First-principles data

compound; space group; system; functional; remark; result; experiment
ordered In₀.₅Ga₀.₅Se₀.₅S₀.₅; No. 164; -; HSE06 hybrid DFT; -; calculated band gap Eg 1.70 eV; -
Pt₄Ni₄V; No. 139; -; r2SCAN meta-GGA; -; incompressibility 242 GPa; -
MgGa2SnN4; Pmn21; -; r²SCAN+rVV10; -; formation energy from the elements -0.62 eV per atom; -
Pd₃Ni₅; No. 123; -; r2SCAN meta-GGA; -; atomic volume 12.3 Å³ per atom; -
Pt₂NbMg; No. 139; -; r2SCAN meta-GGA; -; atomic volume 16.1 Å³ per atom; -
InCeSb₂; No. 20; face: (0 1 0); r²SCAN+rVV10; -; "(010) surface energy (lowest-energy termination) 0.52 J m⁻²; (010) work function for the energetically most favorable termination 4.25 eV"; -
MnGe7As8Te20; P1; -; r²SCAN+rVV10; -; formation energy from the elements -0.04 eV per atom; -
MoYO₃; No. 62; gap: HSE06, wavelength: 589, thickness: 500; an independent-particle absorption spectrum (r²SCAN+U, shifted to HSE06's gap); -; "calculated energy of the absorption threshold above the fundamental gap 0.30 eV; refractive index at 589 nm 2.35; birefringence (λ = 589 nm) 0.105"; -
pyrophanite (manganese(II) titanate); No. 148; O self-interstitial (Oᵢ); r2SCAN meta-GGA; -; "O binding energy (one added atom) -1.16 eV; effective volume of one added oxygen atom 0.6 Å3; change in total magnetization of the cell upon insertion of one O atom 0.00 Bohr magnetons; abs(ΔV) for one added O atom 0.62 Å3"; -
SrNb2O6; Pm-3; -; r²SCAN+rVV10; -; net magnetization 0.00 Bohr magnetons per atom; -
(102) Ga₅NiSc surface; No. 123; spin-unpolarized; r2SCAN meta-GGA; -; surface energy per unit area 1.07 J m⁻²; -
NbLuSr₂O₆; No. 14; -; HSE06 hybrid DFT; -; calculated band gap Eg 4.88 eV; -
(202̄1) InTi₂C surface; No. 194; -; r²SCAN+rVV10; -; surface energy per unit area 2.22 J m⁻²; -
Cr5SiB2; I4/mcm; no spin; r2SCAN meta-GGA; -; formation energy from the elements -0.24 eV per atom; -
Sn₂K₄Si₃O₁₂; No. 167; -; PBE0; -; atomic volume 13.4 Å³ per atom; -
(001) ZnFe₈ surface; No. 139; -; r2SCAN meta-GGA; -; workfunction 3.77 eV; -
AlGdF₆; No. 225; -; HSE06 hybrid DFT; -; calculated band gap Eg 9.37 eV; -
Bi₂Pb₂Pr₅; No. 64; -; r2SCAN meta-GGA; "4f moments left out; the magnetic order is undecided"; net magnetization 0.09 Bohr magnetons per atom; -
CoCeGe₃; No. 107; -; r2SCAN meta-GGA; -; formation energy from the elements -0.54 eV per atom; -
VCu₁₂As₃S₁₆; No. 161; -; r2SCAN meta-GGA; -; formation energy from the elements -0.39 eV per atom; -
Co7GeB16O32; C2; -; r²SCAN+U; -; formation energy from the elements -2.23 eV per atom; -
(101) Ni₃Zn₄HgMg₂₄O₃₂ surface; No. 139; -; r²SCAN+U; may be polar; surface energy per unit area 1.50 J m⁻²; -
ilmenite magnesium metatitanate; -; -; a search for surface states (r²SCAN); may differ on a face or cut of like energy; "calculated energy depth to which empty surface states extend into the bandgap 0.00 eV; calculated in-gap extent of occupied surface states above the bulk VBM 0.44 eV; calculated total in-gap energy width of surface states 0.44 eV"; -
tristrontium aluminate; No. 139; -; HSE06 (on a learned potential's structures, which DFT didn't relax again where its forces were small, with any size correction from that potential's own relaxations, and in HSE06's lattice); here with no correction for the supercell's size; activation energy for oxygen migration by the vacancy mechanism along the most favourable path, calculated with HSE06 0.06 eV; -
In₃Ce; No. 221; -; r2SCAN meta-GGA; -; atomic volume 25.9 Å³ per atom; volume 25.80 Å³/atom (diffraction)
Ga₃Zn₃Sc₂; No. 47; -; r2SCAN meta-GGA; -; atomic volume 16.5 Å³ per atom; -
Al₇CuSr₂; No. 99; -; r²SCAN+rVV10; -; "weighted surface energy of the Wulff shape 1.14 J m⁻²; dominant facet family's share of the equilibrium crystal shape (ECS) area 36 %; flatness of the equilibrium crystal shape 1; degree of elongation of the equilibrium particle shape 1.09; sphericity Ψ of the equilibrium particle shape 0.96; formation energy at a particle size of 5 nm -0.101 eV per atom"; -
ZrK₄Te₄; No. 137; -; HSE06 hybrid DFT; -; calculated band gap Eg 2.93 eV; -
phi-In₂Ag; No. 140; neutral In vacancy (VIn), indium chemical potential at its upper limit; r2SCAN meta-GGA; -; formation enthalpy 0.73 eV; -
GaAg₃Mg₂; No. 65; Be at an interstitial site (Beᵢ); r2SCAN meta-GGA; -; "Be binding energy (one added atom) -1.39 eV; effective volume of one added beryllium atom 17.6 Å3; change in total magnetization of the cell upon insertion of one Be atom 0.00 Bohr magnetons"; -
(112̄2) Pb₃Sc₂Na₃ surface; No. 193; -; r2SCAN meta-GGA; -; surface energy per unit area 0.60 J m⁻²; -
CoNi3Si4; P21/m; (012) surface, no spin; RPBE; -; workfunction 4.50 eV; -